DFT results

Calculations on Ta₄SiC₃ in Pm3̄m, cubic with PBE yield a volume of 12.7 Å³ per atom. With SevenNet-l3i5 (machine-learned potential), we obtain for GeHfSiO₆ in P2, monoclinic a volume of 18.3 Å³ per atom. Calculations on NiPt₂Fe in Pmm2, orthorhombic with PET-OMat-S (machine-learned potential) yield a volume of 13.8 Å³ per atom. With LDA, we obtain for NbWCN in Cm a volume of 10.3 Å³ per atom. Calculations on W₃Hf₃C₅N in P31m, trigonal with PET-OMAD-S (machine-learned potential) yield a volume of 11.3 Å³ per atom. Calculations on α-cristobalite-like carbon dioxide with PBE yield a volume of 7.8 Å³ per atom. As measured, CO2 (Pa-3) has a volume of 14.82 Å³/atom (150 K, diffraction). Calculations on WTaC₂ in P4/mmm, tetragonal with PET-OMAD-S (machine-learned potential) yield a volume of 10.6 Å³ per atom. Calculations on 2H-gallium arsenide with PBE yield a volume of 24.0 Å³ per atom. As measured, GaAs (F-43m) has a volume of 22.59 Å³/atom (diffraction). Calculations on B1 scandium nitride with MACE-MPA-0 (machine-learned potential) yield a volume of 11.5 Å³ per atom. In experiments on ScN (Fm-3m), the volume is 10.94 Å³/atom (diffraction). With PET-MAD-S 1.6+D3(BJ) (machine-learned potential), we obtain for Ag2MgGeTe4 in Ama2 a volume of 31.4 Å³ per atom. Calculations on rock-salt SrTe in Fm-3m with PET-OMAD-S (machine-learned potential) yield a volume of 36.1 Å³ per atom. With PET-OMAD-S (machine-learned potential), we obtain for CrB-type nickel monoboride a volume of 7.9 Å³ per atom. When it is measured, the volume is 8.02 Å³/atom (diffraction). Calculations on ZrTiSi4 in F222 with PBE yield a volume of 15.5 Å³ per atom. Calculations on Sn₅Si₃Ge₂ in R3m, rhombohedral with GFN1-xTB (tight binding) yield a volume of 28.0 Å³ per atom. With PBE, we obtain for Ba2TiPbO6 in P4mm a volume of 14.9 Å³ per atom. Calculations on TiO₂ (titanium dioxide) in P3₁21, trigonal with Buckingham (force field) yield a volume of 21.4 Å³ per atom. When TiO2 (P42/mnm) is measured, the volume is 10.39 Å³/atom (300 K, diffraction).